Relaxed structures from a DFT study of Pb on Zn's site in ZnTe (F-43m)

They can include metastable forms and reference structures, such as a clean host or a free molecule. Learned potentials proposed many of the starting structures, and made any amorphous part.

A periodic cell (PbTe64Zn63, charge +2), relaxed in r2SCAN+rVV10:
128
Lattice="-12.1628 0 12.1628 0 12.1628 12.1628 -12.1628 12.1628 0" pbc="T T T"
Zn -6.088 6.089 0.021
Zn -3.12 3.114 0.058
Zn -9.062 9.055 0.076
Zn -6.09 3.047 3.049
Zn -3.049 6.083 3.047
Zn -3.102 0.059 3.102
Zn -0.061 3.112 3.119
Zn -9.105 6.061 3.057
Zn -12.085 9.055 3.103
Zn -6.063 9.101 3.056
Zn -9.041 12.071 3.123
Te -4.56 4.553 4.559
Te -7.6 7.595 4.564
Te -10.638 10.632 4.591
Te -13.678 13.676 4.577
Zn -6.083 0.02 6.082
Zn -9.113 3.047 6.071
Zn -3.052 3.047 6.092
Zn -12.141 6.089 6.075
Zn -6.083 6.07 6.08
Zn -0.021 6.088 6.087
Zn -15.201 9.129 6.093
Zn -9.106 9.1 6.101
Zn -3.058 9.1 6.063
Zn -6.082 12.138 6.082
Zn -12.163 12.162 6.106
Zn -9.128 15.2 6.1
Te -7.604 4.553 7.603
Te -10.643 7.597 7.609
Te -4.565 7.593 7.598
Te -13.682 10.638 7.608
Te -7.604 10.641 7.605
Te -16.722 13.681 7.605
Te -10.642 13.679 7.606
Te -13.681 16.717 7.602
Zn -12.102 3.113 9.041
Zn -3.123 12.07 9.04
Zn -9.064 0.06 9.06
Zn -6.074 3.047 9.113
Zn -15.201 6.1 9.124
Zn -9.115 6.083 9.115
Zn -3.059 6.061 9.105
Zn -18.234 9.129 9.126
Zn -12.161 9.124 9.127
Zn -6.1 9.1 9.106
Zn -0.077 9.055 9.061
Zn -15.201 12.165 9.126
Zn -9.127 12.158 9.126
Zn -12.167 15.198 9.126
Zn -6.1 15.2 9.126
Zn -9.129 18.23 9.127
Te -10.647 4.564 10.646
Te -13.683 7.601 10.643
Te -7.608 7.598 10.643
Te -16.72 10.639 10.644
Te -10.644 10.639 10.644
Te -4.588 10.632 10.64
Te -19.753 13.677 10.648
Te -13.682 13.678 10.644
Te -7.606 13.679 10.641
Te -16.724 16.717 10.645
Te -10.643 16.715 10.642
Te -13.687 19.731 10.639
Zn -9.046 3.114 12.106
Zn -6.076 6.088 12.143
Zn -3.1 9.055 12.088
Pb -12.165 0.056 12.16
Zn -12.164 6.1 12.162
Zn -15.2 9.125 12.165
Zn -9.128 9.124 12.159
Zn -18.223 12.162 12.163
Zn -12.164 12.162 12.162
Zn -6.106 12.161 12.161
Zn -15.201 15.198 12.159
Zn -9.126 15.198 12.166
Zn -12.164 18.218 12.163
Te -13.679 4.565 13.679
Te -16.717 7.598 13.682
Te -10.644 7.6 13.682
Te -19.737 10.632 13.687
Te -13.682 10.64 13.682
Te -7.607 10.638 13.682
Te -16.721 13.679 13.684
Te -10.644 13.678 13.682
Te -4.575 13.676 13.677
Te -19.745 16.74 13.698
Te -13.684 16.715 13.683
Te -7.602 16.717 13.681
Te -10.639 19.732 13.688
Te -16.728 19.756 13.689
Te -22.643 13.815 13.848
Te -13.792 22.675 13.798
Zn -9.126 6.099 15.201
Zn -12.167 9.124 15.198
Zn -6.093 9.128 15.199
Zn -15.2 12.158 15.198
Zn -9.126 12.165 15.199
Zn -18.227 15.2 15.199
Zn -12.16 15.198 15.199
Zn -15.199 18.23 15.197
Te -13.683 7.598 16.718
Te -16.722 10.641 16.721
Te -10.644 10.638 16.718
Te -19.751 13.693 16.738
Te -13.685 13.679 16.72
Te -7.604 13.68 16.721
Te -22.792 16.739 16.743
Te -16.724 16.724 16.724
Te -10.645 16.717 16.724
Te -19.764 19.765 16.725
Te -13.691 19.756 16.729
Te -16.734 22.798 16.735
Zn -9.127 9.129 18.233
Zn -12.166 12.16 18.218
Zn -15.2 15.2 18.226
Zn -18.245 18.249 18.244
Te -13.687 10.632 19.737
Te -16.738 13.692 19.75
Te -10.649 13.675 19.747
Te -13.697 16.741 19.744
Te -19.765 16.724 19.764
Te -22.799 19.756 19.76
Te -16.725 19.765 19.764
Te -19.756 22.798 19.756
Te -13.848 13.82 22.638
Te -22.694 22.674 22.694
Te -16.745 16.741 22.791
Te -19.761 19.757 22.798

A periodic cell (PbTe64Zn63), relaxed in r2SCAN+rVV10:
128
Lattice="-12.1628 0 12.1628 0 12.1628 12.1628 -12.1628 12.1628 0" pbc="T T T"
Zn -3.083 3.087 0.025
Zn -6.063 6.062 0.009
Zn -6.091 3.052 3.045
Zn -9.126 6.096 3.034
Zn -0.023 3.069 3.069
Zn -12.16 9.043 3.13
Zn -9.101 12.149 3.061
Zn -3.15 0.044 3.155
Te -4.561 4.564 4.563
Te -7.601 7.604 4.56
Te -10.648 10.638 4.567
Te -13.689 13.687 4.577
Zn -6.088 0.004 6.089
Zn -9.112 3.054 6.065
Zn -3.045 3.054 6.095
Zn -12.15 6.052 6.107
Zn -6.078 6.092 6.083
Zn -0.009 6.057 6.059
Zn -9.122 9.123 6.083
Zn -6.09 12.148 6.072
Zn -12.169 12.16 6.09
Zn -9.123 15.195 6.079
Te -7.598 4.564 7.6
Te -10.643 7.6 7.604
Te -4.556 7.605 7.606
Te -13.687 10.635 7.603
Te -7.604 10.638 7.605
Te -16.722 13.681 7.602
Te -10.643 13.679 7.604
Te -13.684 16.725 7.61
Zn -9.017 0.046 9.023
Zn -12.13 3.08 9.08
Zn -6.063 3.056 9.115
Zn -15.199 6.079 9.124
Zn -9.116 6.09 9.118
Zn -12.164 9.123 9.121
Zn -6.079 9.125 9.125
Zn -15.203 12.162 9.12
Zn -9.123 12.164 9.124
Zn -3.079 12.157 9.083
Zn -12.161 15.204 9.124
Zn -6.083 15.197 9.119
Zn -9.116 18.23 9.115
Zn -15.19 18.265 9.133
Te -10.637 4.57 10.639
Te -13.683 7.6 10.641
Te -7.602 7.601 10.643
Te -16.721 10.635 10.637
Te -10.643 10.639 10.643
Te -4.563 10.64 10.65
Te -19.742 13.69 10.633
Te -13.682 13.679 10.642
Te -7.602 13.681 10.644
Te -16.713 16.726 10.64
Te -10.642 16.723 10.643
Te -13.671 19.789 10.653
Zn -9.097 3.063 12.136
Zn -6.112 6.046 12.15
Zn -12.162 6.089 12.161
Zn -3.13 9.047 12.173
Zn -21.202 9.061 12.155
Zn -15.201 9.123 12.16
Zn -9.121 9.124 12.164
Zn -18.233 12.162 12.155
Zn -12.161 12.164 12.162
Zn -6.087 12.162 12.169
Zn -15.2 15.204 12.162
Zn -9.123 15.204 12.162
Zn -12.16 18.252 12.164
Pb -12.229 24.085 12.161
Te -13.685 4.57 13.686
Te -16.721 7.601 13.681
Te -10.641 7.6 13.683
Te -19.756 10.64 13.677
Te -13.68 10.64 13.681
Te -7.601 10.636 13.688
Te -16.72 13.68 13.681
Te -10.64 13.679 13.684
Te -4.572 13.686 13.691
Te -19.766 16.712 13.685
Te -13.681 16.723 13.683
Te -7.607 16.724 13.686
Te -16.784 19.692 13.692
Te -10.643 19.782 13.677
Te -22.694 13.807 13.794
Te -14.024 22.518 14.033
Zn -15.205 6.091 15.208
Zn -9.127 6.074 15.195
Zn -18.241 9.124 15.202
Zn -12.16 9.124 15.202
Zn -15.2 12.164 15.201
Zn -9.12 12.162 15.204
Zn -18.247 15.193 15.201
Zn -12.162 15.205 15.201
Zn -15.209 18.23 15.209
Zn -18.253 21.27 15.204
Te -13.68 7.602 16.723
Te -16.719 10.638 16.721
Te -10.637 10.636 16.723
Te -19.758 13.673 16.731
Te -13.68 13.681 16.722
Te -7.6 13.681 16.723
Te -22.802 16.72 16.726
Te -16.727 16.703 16.725
Te -10.638 16.725 16.717
Te -19.77 19.741 16.718
Te -13.691 19.695 16.78
Te -16.775 22.779 16.773
Zn -15.199 9.125 18.246
Zn -12.154 12.163 18.236
Zn -15.204 15.195 18.243
Zn -18.243 18.232 18.24
Zn -21.283 21.271 18.233
Zn -15.204 21.271 18.249
Te -16.75 13.674 19.739
Te -10.629 13.688 19.747
Te -22.793 19.706 19.715
Te -19.729 22.779 19.727
Te -13.675 10.642 19.761
Te -19.763 16.708 19.759
Te -13.688 16.721 19.76
Te -16.721 19.746 19.765
Zn -12.147 9.063 21.206
Zn -18.235 21.273 21.282
Te -22.503 22.576 22.512
Te -13.835 13.856 22.651
Te -16.734 16.726 22.798
Te -19.716 19.707 22.792

A periodic cell (PbTe64Zn63, charge +1, atomic moments summing to 0.7 μB), relaxed in r2SCAN+rVV10:
128
Lattice="-12.1628 0 12.1628 0 12.1628 12.1628 -12.1628 12.1628 0" pbc="T T T"
Zn -3.123 3.123 0.034
Zn -6.092 6.093 0.018
Zn -9.065 9.064 0.036
Zn -6.088 3.05 3.047
Zn -9.114 6.076 3.048
Zn -3.05 6.089 3.047
Zn -6.076 9.116 3.047
Zn -3.104 0.032 3.102
Zn -0.04 3.125 3.123
Zn -12.125 9.066 3.098
Zn -9.046 12.118 3.118
Te -4.562 4.561 4.562
Te -7.601 7.601 4.561
Te -10.643 10.641 4.573
Te -13.683 13.682 4.568
Zn -6.082 0.022 6.08
Zn -9.115 3.05 6.074
Zn -3.049 3.05 6.087
Zn -12.143 6.094 6.07
Zn -6.082 6.083 6.08
Zn -0.02 6.095 6.092
Zn -15.203 9.13 6.09
Zn -9.114 9.115 6.088
Zn -3.053 9.114 6.07
Zn -6.083 12.144 6.08
Zn -12.164 12.168 6.099
Zn -9.127 15.209 6.095
Te -7.601 4.561 7.601
Te -10.64 7.604 7.603
Te -4.562 7.601 7.601
Te -13.682 10.644 7.604
Te -7.603 10.64 7.603
Te -16.721 13.687 7.604
Te -10.644 13.683 7.605
Te -13.686 16.723 7.604
Zn -12.126 3.124 9.039
Zn -3.119 12.117 9.042
Zn -9.06 0.031 9.058
Zn -6.076 3.05 9.114
Zn -15.204 6.1 9.121
Zn -9.114 6.089 9.113
Zn -3.049 6.076 9.114
Zn -18.235 9.13 9.122
Zn -12.162 9.127 9.123
Zn -6.09 9.115 9.112
Zn -0.04 9.066 9.062
Zn -15.203 12.167 9.123
Zn -9.125 12.163 9.123
Zn -12.166 15.205 9.124
Zn -6.097 15.207 9.123
Zn -9.127 18.239 9.125
Te -10.643 4.569 10.643
Te -13.683 7.605 10.643
Te -7.603 7.604 10.64
Te -16.721 10.644 10.643
Te -10.643 10.643 10.642
Te -4.573 10.642 10.642
Te -19.758 13.682 10.643
Te -13.684 13.683 10.642
Te -7.605 13.683 10.642
Te -16.722 16.723 10.64
Te -10.643 16.721 10.643
Te -13.684 19.755 10.642
Zn -9.04 3.126 12.125
Zn -6.07 6.095 12.143
Zn -3.099 9.067 12.124
Pb -12.162 0.059 12.161
Zn -12.163 6.103 12.162
Zn -15.203 9.127 12.164
Zn -9.124 9.128 12.159
Zn -18.228 12.168 12.162
Zn -12.164 12.168 12.162
Zn -6.099 12.168 12.162
Zn -15.202 15.205 12.159
Zn -9.125 15.205 12.164
Zn -12.163 18.23 12.162
Te -13.683 4.569 13.681
Te -16.722 7.604 13.685
Te -10.643 7.606 13.682
Te -19.756 10.642 13.682
Te -13.683 10.643 13.682
Te -7.604 10.644 13.681
Te -16.721 13.683 13.682
Te -10.642 13.683 13.683
Te -4.568 13.682 13.682
Te -13.682 16.721 13.682
Te -7.604 16.722 13.685
Te -19.729 16.762 13.696
Te -16.74 19.75 13.692
Te -10.642 19.754 13.683
Te -13.838 22.648 13.838
Te -22.599 13.888 13.891
Zn -9.123 6.101 15.202
Zn -12.166 9.128 15.201
Zn -6.091 9.13 15.201
Zn -15.202 12.163 15.2
Zn -9.124 12.168 15.201
Zn -18.23 15.208 15.199
Zn -12.161 15.205 15.2
Zn -15.2 18.239 15.198
Te -13.686 7.603 16.721
Te -16.723 10.64 16.721
Te -10.643 10.644 16.721
Te -13.683 13.683 16.72
Te -7.604 13.687 16.721
Te -16.722 16.73 16.721
Te -10.64 16.722 16.721
Te -13.692 19.75 16.741
Te -19.763 19.77 16.725
Te -16.747 22.8 16.747
Te -19.735 13.7 16.753
Te -22.793 16.762 16.758
Zn -9.124 9.13 18.234
Zn -12.163 12.168 18.225
Zn -15.202 15.207 18.228
Zn -18.245 18.252 18.243
Te -13.685 10.641 19.749
Te -16.753 13.699 19.734
Te -13.697 16.761 19.728
Te -22.796 19.75 19.747
Te -19.74 22.8 19.74
Te -10.642 13.682 19.757
Te -19.766 16.73 19.766
Te -16.725 19.77 19.763
Te -13.888 13.884 22.598
Te -22.65 22.647 22.648
Te -16.759 16.761 22.79
Te -19.746 19.748 22.795

A periodic cell (PbTe64Zn63, charge -2), relaxed in r2SCAN+rVV10:
128
Lattice="-12.1628 0 12.1628 0 12.1628 12.1628 -12.1628 12.1628 0" pbc="T T T"
Zn -11.599 10.113 2.157
Zn -3.171 0.061 3.131
Zn -6.094 3.047 3.051
Te -13.691 13.712 4.548
Te -4.565 4.567 4.569
Te -7.605 7.6 4.557
Te -10.632 10.676 4.551
Zn -12.197 12.153 6.048
Zn -12.167 18.171 6.026
Zn -6.085 6.097 6.089
Zn -9.164 9.104 6.059
Zn -6.11 12.145 6.077
Zn -18.28 12.159 6.13
Zn -15.2 15.206 6.084
Zn -9.126 15.175 6.07
Te -7.601 4.564 7.606
Te -10.665 7.572 7.594
Te -4.556 7.609 7.616
Te -13.705 10.62 7.579
Te -7.625 10.616 7.602
Te -16.727 13.689 7.608
Te -10.662 13.665 7.593
Te -13.691 16.724 7.614
Zn -9.017 0.095 9.041
Zn -9.123 6.107 9.12
Zn -12.169 9.123 9.098
Zn -6.072 9.145 9.147
Zn -15.199 12.15 9.107
Zn -9.134 12.161 9.118
Zn -18.231 15.218 9.13
Zn -12.156 15.201 9.122
Zn -6.078 15.178 9.12
Zn -9.107 18.216 9.116
Zn -12.164 3.039 9.184
Zn -15.182 18.272 9.151
Te -10.617 4.576 10.649
Te -13.687 7.598 10.639
Te -16.729 10.642 10.641
Te -10.646 10.631 10.646
Te -13.686 13.678 10.642
Te -7.609 13.67 10.648
Te -16.713 16.727 10.645
Te -10.646 16.72 10.647
Te -7.594 7.596 10.651
Te -4.543 10.663 10.652
Te -19.754 13.723 10.665
Te -13.655 19.796 10.668
Pb -12.637 23.191 12.029
Zn -9.052 21.155 12.149
Zn -15.182 3.044 12.159
Zn -12.167 6.073 12.156
Zn -15.21 9.118 12.157
Zn -9.111 9.122 12.172
Zn -3.04 9.197 12.23
Zn -18.268 12.15 12.168
Zn -12.164 12.162 12.162
Zn -6.082 12.154 12.178
Zn -21.362 15.17 12.238
Zn -15.192 15.215 12.179
Zn -9.124 15.204 12.164
Zn -18.29 18.18 12.182
Zn -6.06 18.188 12.185
Zn -12.145 18.255 12.188
Te -22.913 13.582 13.554
Te -13.682 4.566 13.695
Te -16.73 7.599 13.686
Te -10.64 7.594 13.687
Te -19.804 10.642 13.675
Te -13.686 10.638 13.686
Te -7.585 10.622 13.706
Te -16.727 13.679 13.68
Te -10.642 13.676 13.69
Te -4.583 13.708 13.684
Te -19.797 16.679 13.695
Te -13.69 16.735 13.701
Te -7.621 16.718 13.708
Te -16.775 19.649 13.669
Te -10.652 19.784 13.696
Te -14.305 22.195 14.508
Zn -24.267 15.139 15.113
Zn -15.204 6.085 15.204
Zn -18.27 9.144 15.185
Zn -12.158 9.12 15.206
Zn -15.208 12.171 15.21
Zn -9.111 12.159 15.207
Zn -21.348 12.251 15.165
Zn -18.236 15.209 15.218
Zn -12.165 15.219 15.207
Zn -21.282 18.229 15.215
Zn -9.167 18.257 15.207
Zn -18.181 21.257 15.207
Zn -15.162 18.302 15.301
Te -13.683 7.601 16.731
Te -16.724 10.633 16.725
Te -10.64 10.639 16.732
Te -19.757 13.678 16.713
Te -13.682 13.68 16.732
Te -7.603 13.681 16.738
Te -22.809 16.666 16.685
Te -16.721 16.713 16.733
Te -10.654 16.719 16.749
Te -19.757 19.749 16.719
Te -13.559 19.715 16.759
Te -16.807 22.792 16.85
Zn -9.129 15.212 18.239
Zn -15.159 21.168 18.183
Zn -21.277 21.265 18.238
Zn -15.19 9.141 18.267
Zn -12.167 12.156 18.264
Zn -15.231 15.189 18.26
Zn -18.249 18.223 18.252
Zn -12.256 18.167 18.302
Te -22.789 19.66 19.684
Te -13.669 10.643 19.805
Te -16.738 13.642 19.765
Te -10.649 13.702 19.767
Te -19.766 16.683 19.759
Te -13.715 16.65 19.832
Te -16.721 19.735 19.768
Te -19.749 22.783 19.756
Zn -24.253 21.213 21.203
Zn -15.157 12.238 21.342
Zn -15.225 18.224 21.3
Zn -18.229 21.262 21.278
Te -22.433 22.568 22.484
Te -16.727 16.686 22.819
Te -19.682 19.671 22.783
Te -13.644 13.713 22.867

A periodic cell (PbTe64Zn63, charge -1, atomic moments summing to 0.4 μB), relaxed in r2SCAN+rVV10:
128
Lattice="-12.1628 0 12.1628 0 12.1628 12.1628 -12.1628 12.1628 0" pbc="T T T"
Zn -6.068 6.061 0.01
Zn -9.016 9.047 0.034
Zn -3.083 3.132 0.053
Zn -6.076 3.037 3.04
Zn -9.121 6.086 3.04
Zn -3.128 0.068 3.184
Zn -12.108 9.039 3.168
Te -4.556 4.563 4.563
Te -7.596 7.603 4.563
Te -10.608 10.654 4.566
Te -13.659 13.715 4.578
Zn -6.118 12.155 6.04
Zn -12.16 18.184 6.027
Zn -6.092 0.002 6.095
Zn -9.119 3.039 6.081
Zn -12.152 6.055 6.103
Zn -6.072 6.085 6.086
Zn -9.117 9.127 6.085
Zn -12.167 12.149 6.071
Zn -15.195 15.211 6.087
Te -7.596 4.563 7.601
Te -10.635 7.594 7.602
Te -4.551 7.609 7.61
Te -13.684 10.632 7.597
Te -7.599 10.637 7.605
Te -16.723 13.69 7.603
Te -10.643 13.676 7.597
Te -13.682 16.726 7.605
Zn -8.998 0.06 9.047
Zn -12.098 3.127 9.081
Zn -15.2 6.071 9.126
Zn -9.106 6.091 9.13
Zn -12.164 9.116 9.119
Zn -6.073 9.132 9.138
Zn -15.209 12.159 9.115
Zn -9.12 12.165 9.12
Zn -18.237 15.212 9.13
Zn -12.16 15.204 9.118
Zn -15.191 18.248 9.132
Te -13.68 7.594 10.644
Te -7.592 7.598 10.646
Te -16.726 10.633 10.64
Te -10.639 10.634 10.641
Te -4.552 10.649 10.648
Te -13.684 13.677 10.64
Te -7.596 13.68 10.644
Te -16.718 16.728 10.641
Te -10.64 16.721 10.643
Te -13.669 19.767 10.646
Te -10.604 4.569 10.658
Te -19.749 13.713 10.661
Pb -0.656 11.42 11.59
Zn -12.163 6.065 12.158
Zn -15.205 9.116 12.161
Zn -9.119 9.115 12.167
Zn -18.253 12.152 12.155
Zn -12.165 12.157 12.161
Zn -6.081 12.151 12.162
Zn -21.361 15.126 12.242
Zn -15.207 15.204 12.164
Zn -9.119 15.204 12.161
Zn -18.285 18.194 12.174
Zn -12.168 18.24 12.161
Zn -15.201 21.29 12.18
Te -22.956 13.534 13.526
Te -13.666 4.569 13.715
Te -16.722 7.595 13.687
Te -10.641 7.592 13.684
Te -19.76 10.646 13.7
Te -13.684 10.634 13.686
Te -7.596 10.634 13.687
Te -16.727 13.675 13.68
Te -10.642 13.676 13.683
Te -4.555 13.683 13.686
Te -19.795 16.677 13.678
Te -13.683 16.72 13.685
Te -7.602 16.719 13.691
Te -16.767 19.705 13.657
Te -10.64 19.766 13.686
Te -13.988 22.519 14.141
Zn -21.37 12.234 15.106
Zn -24.247 15.121 15.115
Zn -15.194 6.089 15.213
Zn -18.24 9.128 15.204
Zn -12.159 9.114 15.205
Zn -15.205 12.164 15.205
Zn -9.117 12.156 15.209
Zn -18.257 15.194 15.205
Zn -12.165 15.203 15.206
Zn -21.284 18.222 15.199
Zn -15.221 18.25 15.198
Zn -18.23 21.258 15.194
Te -13.682 7.6 16.731
Te -16.717 10.633 16.727
Te -10.64 10.634 16.729
Te -19.798 13.656 16.681
Te -13.68 13.676 16.729
Te -7.6 13.683 16.724
Te -22.809 16.673 16.681
Te -16.728 16.709 16.717
Te -10.635 16.72 16.722
Te -19.767 19.743 16.714
Te -13.683 19.688 16.778
Te -16.785 22.786 16.784
Zn -21.284 15.187 18.219
Zn -15.213 15.196 18.247
Zn -18.247 18.228 18.24
Zn -21.285 21.259 18.243
Zn -15.203 21.268 18.242
Zn -15.181 9.138 18.26
Zn -12.167 12.147 18.251
Te -16.764 13.656 19.717
Te -13.685 16.731 19.746
Te -22.815 19.688 19.701
Te -19.723 22.781 19.725
Te -13.67 10.644 19.79
Te -10.637 13.681 19.766
Te -19.77 16.698 19.751
Te -16.722 19.744 19.766
Zn -15.2 12.211 21.29
Zn -18.236 15.191 21.269
Zn -21.283 18.235 21.265
Zn -24.275 21.252 21.257
Zn -18.243 21.267 21.285
Te -22.424 22.571 22.545
Te -13.855 13.992 22.633
Te -16.753 16.737 22.801
Te -19.718 19.695 22.8

A periodic cell (PbTe64Zn63), relaxed in r2SCAN+rVV10:
128
Lattice="-12.1628 0 12.1628 0 12.1628 12.1628 -12.1628 12.1628 0" pbc="T T T"
Zn -9.023 9.046 0.041
Zn -3.12 3.142 0.057
Zn -9.119 6.084 3.047
Zn -3.044 6.09 3.046
Zn -6.093 3.053 3.053
Zn -12.128 9.045 3.143
Zn -3.131 0.059 3.167
Te -4.562 4.566 4.569
Te -7.599 7.603 4.566
Te -10.636 10.647 4.566
Te -13.679 13.702 4.578
Zn -0.019 5.998 5.998
Zn -6.167 12.145 5.998
Zn -9.155 15.175 6.035
Zn -9.114 3.051 6.075
Zn -3.045 3.051 6.094
Zn -6.077 6.093 6.088
Zn -9.127 9.123 6.083
Zn -12.183 12.146 6.081
Te -7.596 4.566 7.604
Te -10.648 7.595 7.602
Te -4.552 7.61 7.612
Te -13.697 10.626 7.602
Te -7.606 10.637 7.606
Te -16.727 13.678 7.602
Te -10.655 13.67 7.596
Te -13.687 16.725 7.612
Zn -9.002 0.06 9.039
Zn -12.111 3.14 9.049
Zn -6.072 3.051 9.122
Zn -9.121 6.086 9.124
Zn -12.172 9.115 9.121
Zn -6.07 9.133 9.131
Zn -15.211 12.156 9.119
Zn -9.133 12.163 9.12
Zn -12.164 15.196 9.12
Zn -6.119 15.205 9.104
Zn -9.121 18.21 9.104
Zn -15.19 18.267 9.137
Te -13.696 7.59 10.634
Te -7.604 7.605 10.642
Te -16.728 10.627 10.633
Te -10.649 10.635 10.641
Te -13.688 13.676 10.64
Te -7.608 13.677 10.644
Te -16.716 16.725 10.641
Te -10.648 16.718 10.642
Te -10.629 4.566 10.652
Te -4.535 10.658 10.661
Te -19.751 13.703 10.652
Te -13.665 19.804 10.662
Pb -0.919 11.228 11.259
Zn -6.17 5.994 12.147
Zn -18.248 12.148 12.148
Zn -12.179 6.075 12.152
Zn -15.208 9.116 12.156
Zn -9.131 9.12 12.166
Zn -12.168 12.16 12.16
Zn -6.087 12.171 12.174
Zn -21.429 15.061 12.208
Zn -15.207 15.196 12.165
Zn -9.126 15.204 12.163
Zn -12.161 18.244 12.168
Zn -6.083 18.236 12.166
Zn -15.321 21.187 12.284
Te -23.045 13.452 13.454
Te -19.853 16.634 13.647
Te -13.679 4.567 13.703
Te -16.728 7.597 13.68
Te -10.651 7.592 13.677
Te -19.762 10.649 13.694
Te -13.687 10.636 13.679
Te -7.607 10.637 13.684
Te -16.732 13.672 13.676
Te -10.645 13.679 13.682
Te -4.575 13.689 13.699
Te -13.686 16.718 13.682
Te -7.606 16.721 13.686
Te -16.835 19.651 13.712
Te -10.642 19.76 13.687
Te -13.89 22.626 14.006
Zn -21.429 12.211 15.064
Zn -24.288 15.065 15.068
Zn -9.151 6.033 15.178
Zn -18.245 9.124 15.201
Zn -12.162 9.121 15.196
Zn -6.116 9.103 15.211
Zn -15.207 12.164 15.196
Zn -9.124 12.164 15.204
Zn -18.296 15.173 15.176
Zn -12.164 15.203 15.202
Zn -15.225 18.208 15.212
Te -19.851 13.643 16.643
Te -22.845 16.638 16.641
Te -13.685 7.605 16.725
Te -16.721 10.637 16.722
Te -10.644 10.639 16.721
Te -13.684 13.677 16.72
Te -7.604 13.68 16.726
Te -16.769 16.688 16.699
Te -10.641 16.72 16.721
Te -19.794 19.719 16.7
Te -13.71 19.707 16.752
Te -16.771 22.771 16.754
Zn -9.119 9.104 18.212
Zn -12.155 12.171 18.242
Zn -6.087 12.161 18.246
Zn -15.224 15.203 18.21
Zn -18.265 18.222 18.229
Zn -15.195 9.135 18.259
Zn -12.162 18.23 18.251
Zn -15.214 21.266 18.252
Te -16.831 13.704 19.662
Te -19.796 16.69 19.724
Te -13.715 16.73 19.727
Te -22.781 19.656 19.659
Te -19.742 22.772 19.725
Te -13.669 10.661 19.797
Te -10.633 13.688 19.756
Te -16.744 19.736 19.751
Zn -15.304 12.287 21.193
Zn -24.204 21.196 21.176
Zn -15.218 18.237 21.277
Zn -18.244 21.267 21.28
Te -13.855 13.979 22.641
Te -22.49 22.635 22.615
Te -16.77 16.732 22.78
Te -19.745 19.709 22.781

A periodic cell (PbTe64Zn63), relaxed in r2SCAN+rVV10:
128
Lattice="-12.1628 0 12.1628 0 12.1628 12.1628 -12.1628 12.1628 0" pbc="T T T"
Zn -9.007 9.03 0.029
Zn -3.134 3.151 0.054
Zn -0.008 2.9 2.909
Zn -9.256 12.158 2.909
Zn -9.12 6.091 3.045
Zn -6.096 3.06 3.058
Zn -3.042 6.098 3.055
Zn -3.159 0.064 3.193
Zn -12.137 9.032 3.154
Te -4.562 4.573 4.574
Te -7.597 7.605 4.568
Te -10.645 10.634 4.574
Te -13.692 13.698 4.593
Zn -0.015 5.997 5.998
Zn -6.166 12.141 6
Zn -9.157 15.168 6.03
Zn -6.086 0.004 6.08
Zn -9.109 3.058 6.071
Zn -3.044 3.07 6.109
Zn -6.067 6.107 6.1
Zn -9.12 9.123 6.091
Zn -12.181 12.147 6.089
Te -7.593 4.571 7.604
Te -10.645 7.591 7.597
Te -4.542 7.625 7.623
Te -13.7 10.619 7.597
Te -7.601 10.634 7.616
Te -16.728 13.683 7.599
Te -10.655 13.672 7.602
Te -13.686 16.744 7.628
Zn -8.971 0.062 9.008
Zn -12.113 3.148 9.033
Zn -6.055 3.069 9.121
Zn -9.111 6.096 9.123
Zn -12.174 9.109 9.117
Zn -15.213 12.152 9.114
Zn -9.132 12.16 9.123
Zn -12.168 15.2 9.124
Zn -6.115 15.191 9.098
Zn -9.126 18.207 9.097
Zn -6.053 9.151 9.15
Zn -15.169 18.303 9.161
Te -10.635 4.57 10.641
Te -13.7 7.582 10.628
Te -7.594 7.611 10.643
Te -16.731 10.62 10.627
Te -10.652 10.63 10.638
Te -19.734 13.698 10.636
Te -13.691 13.672 10.637
Te -7.607 13.674 10.647
Te -16.701 16.743 10.643
Te -10.65 16.72 10.647
Te -4.513 10.669 10.677
Te -13.647 19.844 10.682
Pb -0.624 11.495 11.541
Zn -18.237 12.147 12.147
Zn -9.257 2.899 12.156
Zn -6.17 5.995 12.151
Zn -12.177 6.083 12.151
Zn -15.21 9.11 12.153
Zn -9.128 9.121 12.163
Zn -12.17 12.156 12.157
Zn -6.08 12.173 12.177
Zn -15.204 15.2 12.16
Zn -9.127 15.202 12.164
Zn -6.085 18.226 12.174
Zn -12.158 18.256 12.169
Zn -15.294 21.22 12.277
Te -23.038 13.443 13.453
Te -19.862 16.623 13.639
Te -13.688 4.571 13.694
Te -16.729 7.592 13.682
Te -10.65 7.595 13.677
Te -19.752 10.634 13.684
Te -13.689 10.63 13.676
Te -7.605 10.64 13.681
Te -16.725 13.672 13.674
Te -10.648 13.673 13.679
Te -4.573 13.695 13.706
Te -13.68 16.72 13.677
Te -7.613 16.721 13.691
Te -16.826 19.658 13.693
Te -10.639 19.773 13.688
Te -13.943 22.593 14.073
Zn -9.155 6.027 15.174
Zn -18.235 9.122 15.208
Zn -12.164 9.121 15.2
Zn -6.116 9.096 15.202
Zn -15.204 12.16 15.196
Zn -9.123 12.165 15.204
Zn -18.298 15.167 15.171
Zn -12.163 15.202 15.2
Zn -15.23 18.206 15.202
Te -19.857 13.63 16.634
Te -22.853 16.625 16.631
Te -13.685 7.612 16.735
Te -16.712 10.635 16.728
Te -10.646 10.64 16.723
Te -13.68 13.673 16.72
Te -7.602 13.683 16.726
Te -16.77 16.679 16.693
Te -10.636 16.721 16.715
Te -19.797 19.71 16.694
Te -13.711 19.685 16.758
Te -16.791 22.762 16.767
Zn -9.126 9.096 18.212
Zn -12.151 12.173 18.248
Zn -15.23 15.19 18.213
Zn -18.266 18.215 18.224
Zn -12.154 18.226 18.242
Zn -15.215 21.255 18.242
Zn -15.178 9.152 18.276
Te -16.819 13.675 19.672
Te -19.798 16.68 19.72
Te -13.713 16.736 19.704
Te -22.799 19.661 19.667
Te -16.742 19.727 19.748
Te -19.723 22.762 19.701
Te -13.652 10.671 19.816
Te -10.622 13.694 19.757
Zn -15.276 12.256 21.217
Zn -24.215 21.223 21.2
Zn -15.219 18.223 21.271
Zn -18.247 21.255 21.275
Te -13.896 14.023 22.598
Te -22.415 22.592 22.552
Te -16.786 16.737 22.777
Te -19.73 19.685 22.778
